Simulation summary

cubic Fe$_4$MoSc (F-43m, no. 216) by r2SCAN (remark: doubtful; without LO-TO splitting) => maximum zone-center phonon frequency (no LO-TO splitting) 383 cm-1
tetragonal Pt$_2$KCs$_3$H$_4$ (P-4m2, no. 115), on the lattice of KRb3Pt2H4 by r2SCAN (remark: without LO-TO splitting) => maximum zone-center phonon frequency (no LO-TO splitting) 2043 cm-1
CaCu4P2 (R-3m), +0.5% biaxial strain in the (0001) plane by PET-OMAD-S (machine-learned potential) (remark: without LO-TO splitting) => maximum zone-center phonon frequency (no LO-TO splitting) 297 cm-1
Nb5Pt (Cmmm) by HSE06 (remark: without LO-TO splitting) => maximum zone-center phonon frequency (no LO-TO splitting) 245 cm-1
rhombohedral SrSe (R3m, no. 160) by r2SCAN (remark: without LO-TO splitting) => maximum zone-center phonon frequency (no LO-TO splitting) 176 cm-1
monoclinic Sn$_2$O$_3$ (C2/m, no. 12), -2% biaxial strain in the (001) plane by HSE06+D3(BJ) (remark: without LO-TO splitting) => maximum zone-center phonon frequency (no LO-TO splitting) 709 cm-1
trigonal WSnCaO$_6$ (P312, no. 149) by r2SCAN (remark: without LO-TO splitting) => maximum zone-center phonon frequency (no LO-TO splitting) 782 cm-1
rock-salt ZrC, -2% uniaxial strain along [111] by CHGNet 0.3.0 (machine-learned potential) (remark: without LO-TO splitting) => maximum zone-center phonon frequency (no LO-TO splitting) 281 cm-1 [experimental value: unstrained ZrC (Fm-3m): zone-centre TO phonon = 13 THz, or 434 cm⁻¹ (zone-centre optical mode, TO and LO not distinguished)]
monoclinic AuKBaF$_6$ (C2, no. 5) by HSE06 (remark: without LO-TO splitting) => maximum zone-center phonon frequency (no LO-TO splitting) 642 cm-1
orthorhombic AlIn$_2$ScN$_4$ (Amm2, no. 38), at 12 GPa by PBEsol (remark: without LO-TO splitting) => maximum zone-center phonon frequency (no LO-TO splitting) 703 cm-1
La2CdSi (Fm-3m) by BLYP (remark: without LO-TO splitting) => maximum zone-center phonon frequency (no LO-TO splitting) 168 cm-1
litharge (PbO), +1.6% uniaxial strain along [100], other dimensions held by LDA (remark: without LO-TO splitting) => maximum zone-center phonon frequency (no LO-TO splitting) 431 cm-1
B19 IrW (Pmma, no. 51), +1.5% biaxial strain in the (100) plane, other dimensions held by PBEsol (remark: without LO-TO splitting) => maximum zone-center phonon frequency (no LO-TO splitting) 175 cm-1
Ti2W (I4/mmm), +3% biaxial strain in the (001) plane, other dimensions held by vdW-DF2 (remark: without LO-TO splitting) => maximum zone-center phonon frequency (no LO-TO splitting) 244 cm-1
trigonal Mo$_3$TiSi$_2$C$_6$ (P3m1, no. 156), +1.5% uniaxial strain along [0001], other dimensions held by r2SCAN (remark: without LO-TO splitting) => maximum zone-center phonon frequency (no LO-TO splitting) 739 cm-1
tetragonal MoTiSb (I4mm, no. 107) by MACE-MPA-0 (machine-learned potential) (remark: without LO-TO splitting) => maximum zone-center phonon frequency (no LO-TO splitting) 223 cm-1
orthorhombic Ni$_2$Sc$_2$Ge (Immm, no. 71), +3% biaxial strain in the (010) plane by HSE06 (remark: without LO-TO splitting) => maximum zone-center phonon frequency (no LO-TO splitting) 272 cm-1
rhombohedral SnLa$_2$MgO$_6$ (R-3, no. 148) by r²SCAN+D3(BJ) (remark: without LO-TO splitting) => maximum zone-center phonon frequency (no LO-TO splitting) 693 cm-1 [experimental value: SnLa2MgO6 (P21/c): highest zone-centre phonon = 668.6 cm⁻¹ (powder, Raman)]
rhombohedral Sn$_2$Ge$_2$STe$_3$ (R3m, no. 160), -1.5% biaxial strain in the (0001) plane by r2SCAN (remark: without LO-TO splitting) => maximum zone-center phonon frequency (no LO-TO splitting) 220 cm-1
tetragonal Al$_2$GaAuCa (I4mm, no. 107) by PBEsol (remark: without LO-TO splitting) => maximum zone-center phonon frequency (no LO-TO splitting) 291 cm-1
chalcopyrite ZnSnAs2 (I-42d) by r2SCAN (remark: without LO-TO splitting) => maximum zone-center phonon frequency (no LO-TO splitting) 236 cm-1
NbNi (P4/mmm), on the lattice of VNi by PET-OMat-S (machine-learned potential) (remark: without LO-TO splitting) => maximum zone-center phonon frequency (no LO-TO splitting) 354 cm-1
monoclinic TaHf$_3$Se$_6$Te$_2$ (P2/m, no. 10) by rVV10 (remark: without LO-TO splitting) => maximum zone-center phonon frequency (no LO-TO splitting) 217 cm-1
In5N2P2As (R3m), +2.4% biaxial strain in the (0001) plane, other dimensions held by PBEsol (remark: without LO-TO splitting) => maximum zone-center phonon frequency (no LO-TO splitting) 494 cm-1